Task: estimate the r²SCAN+D3(BJ) result for In4Al2P3Sb3 in P3m1 (-1.6% uniaxial strain along [11-20]).
Answer: mean atomic volume 27.8 Å^3/atom

Task: estimate the DFT-PBEsol result for Ga3AlBAs5 in #160 (on the lattice of Ga3AlBP5).
Answer: frequency of the lowest Γ-point optical mode (negative values denote imaginary frequencies) 33.51 1/cm

Measurements on WO2 (P21/c) find a volume of 11.09 Å³/atom (diffraction).
Task: estimate the r²SCAN+D3(BJ) result for WO2 in R3m.
Answer: mean atomic volume 11.4 Å^3/atom

Q: What does DFT-r2SCAN give for intermetallic Pd5In in #155?
A: The density of states N(E) averaged over approximately EF ± 0.2 eV is 0.732 states/eV per atom, the direction-averaged Drude plasma frequency is 4.827 eV, the in-plane Drude plasma frequency is 5.272 eV, the c-axis Drude plasma frequency is 3.783 eV, the mean ρ0 × λ over crystal directions is 10.96 10⁻¹⁶ Ω m² and the ρλ figure of merit for basal-plane transport is 9.191 10⁻¹⁶ Ω m².

Task: estimate the rVV10 result for Pd3TeSe5 in #156 (remark: without LO-TO splitting).
Answer: highest phonon wavenumber at q = 0 (without LO–TO splitting) 203 1/cm

Task: estimate the DFT-HSE06 result for intermetallic PdAu2Ga in #69.
Answer: bulk modulus K 138 GPa

Q: What does DFT-PBEsol give for the magnesium silver titanium selenide MgAg2TiSe4 in #82 (+2.25% shear strain between [110] and [001])?
A: The total energy per atom referenced to zero strain is 0.451 meV atom⁻¹ and the shear stress σs is 0.257 GPa.

Task: estimate the DFT-r2SCAN result for Cd2ZnSeTe2 in #21.
Answer: frequency of the lowest Γ-point optical mode (negative values denote imaginary frequencies) 23.25 1/cm, orientation-averaged phonon thermal conductivity at 300 K 1.951 W/(m K) and direction-averaged lattice contribution to the thermal conductivity at 300 K with every element isotopically pure 1.968 W/(m K)

Task: estimate the DFT-PBEsol result for the tungsten aluminum sulfide WAlS4 in #65.
Answer: heat of formation -0.61 eV per atom

In experiments on unstrained CdIn2O4 (Fd-3m), the volume is 13.75 Å³/atom (diffraction).
Q: What does PET-OMat-S (machine-learned potential) give for spinel cadmium indate (-1% uniaxial strain along [001])?
A: The mean atomic volume is 14.5 Å^3/atom.

Q: What does optPBE-vdW give for CdHgBi2As2 in Pm?
A: The density of states N(E) averaged over approximately EF ± 0.2 eV is 0.298 states/eV per atom.

Task: estimate the DFT (LDA) result for LiCuAl2S4 in I-4.
Answer: frequency of the lowest Γ-point optical mode (negative values denote imaginary frequencies) 99.80 1/cm, average ε∞ 5.685, directionally averaged long-wavelength refractive index 2.384 and birefringence (ne − no) -0.026

Q: What does DFT-r2SCAN give for ZrNbAs in I4/mmm (-0.8% biaxial strain in the (001) plane)?
A: The mean atomic volume is 18.3 Å^3/atom.

Task: estimate the DFT-PBEsol result for intermetallic PtAu4 in #87 (-1.5% biaxial strain in the (100) plane).
Answer: density of states N(E) averaged over approximately EF ± 0.2 eV 0.327 states/eV per atom, total energy per atom referenced to zero strain 3.222 meV atom⁻¹ and direction-averaged in-plane stress σip (positive for tension) -2.179 GPa

Q: What does HSE06+D3(BJ) give for SbClBr2 in P1?
A: The mean atomic volume is 33.1 Å^3/atom.

Q: What does DFT-r2SCAN give for intermetallic Cd2CoSn in #194?
A: The C33 is 138.5 GPa, the C44 is 40.46 GPa, the polycrystalline Poisson's ratio ν (Hill average) is 0.317, the polycrystalline longitudinal sound velocity is 4.062 km/s, the shear sound speed (polycrystalline) is 2.105 km/s and the Debye temperature from elastic wave velocities is 264.1 K.